We ran r2SCAN on orthorhombic Ga5ZnSr2 (space group Cmcm) and found that its formation enthalpy is -0.44 eV per atom.

When triclinic C8H8DyNO9 (space group P-1) is calculated with r2SCAN+rVV10, the formation enthalpy is -1.07 eV per atom.

When C19H13ClO (space group Pc) is calculated with r2SCAN+rVV10, the formation enthalpy is -0.03 eV per atom.

We ran r2SCAN on hexagonal Ru3Zr3Ge2B (space group P-62m) and found that its formation enthalpy is -0.83 eV per atom.

We ran r2SCAN on cubic TaNaO3 (space group Pm-3m) and found that its formation enthalpy is -2.88 eV per atom. Experiment gives TaNaO3 (orthorhombic perovskite, Pnma) a formation enthalpy of -1378 kJ/mol (powder, 298 K, oxide melt solution calorimetry with thermochemical cycle).

We ran r2SCAN on monoclinic IrY3C4 (space group C2/m) and found that its formation enthalpy is -0.44 eV per atom.

We ran r2SCAN on orthorhombic Ga2Pt5Ni (space group Pbam) and found that its formation enthalpy is -0.46 eV per atom.

When tetragonal SnPd2Zr2 (space group P4/mbm) is calculated with r2SCAN, the formation enthalpy is -0.73 eV per atom.

We ran r2SCAN+U+rVV10 on monoclinic MnPbI4 (space group C2/m) and found that its formation enthalpy is -0.77 eV per atom.

When orthorhombic In3Au2Ba8 (space group Cmmm) is calculated with r2SCAN, the formation enthalpy is -0.46 eV per atom.

We ran r2SCAN on orthorhombic WSr2BaN4 (space group Pmn21) and found that its formation enthalpy is -1.12 eV per atom.

When hexagonal PtSrSb (space group P63/mmc) is calculated with r2SCAN+rVV10, the formation enthalpy is -1.05 eV per atom.

We ran r2SCAN on Ti2NbMo (space group F-43m) and found that its formation enthalpy is -0.04 eV per atom.

We ran r2SCAN on trigonal ZnIr2Ti3 (space group P-3m1) and found that its formation enthalpy is -0.70 eV per atom.

We ran r2SCAN+rVV10 on AlI3 (space group P21/c) and found that its formation enthalpy is -0.74 eV per atom. When it is measured, the formation enthalpy is -75 kcal/mol (298 K).

We ran r2SCAN+U+rVV10 on Rb2CrI4 (space group I4/mmm) and found that its formation enthalpy is -1.20 eV per atom.

When orthorhombic Ga6AgSc (space group Cmmm) is calculated with r2SCAN, the formation enthalpy is -0.13 eV per atom.

When monoclinic YSbAt6 (space group C2) is calculated with r2SCAN+rVV10, the formation enthalpy is -0.78 eV per atom.

We ran r2SCAN on ZrCoZnIn (space group F-43m) and found that its formation enthalpy is -0.21 eV per atom.

When monoclinic CuFrCl3 (space group C2/c) is calculated with r2SCAN+rVV10, the formation enthalpy is -1.45 eV per atom.

We ran r2SCAN+rVV10 on rhombohedral C12H36GaI3O6S6 (space group R-3) and found that its formation enthalpy is -0.34 eV per atom.

We ran r2SCAN+rVV10 on triclinic FrHI4 (space group P-1) and found that its formation enthalpy is -0.60 eV per atom.

We ran r2SCAN on tetragonal Au2Rh2V (space group I4/mmm) and found that its formation enthalpy is -0.18 eV per atom.

When hexagonal Au2Mg3Ba (space group P6/mmm) is calculated with r2SCAN, the formation enthalpy is -0.56 eV per atom.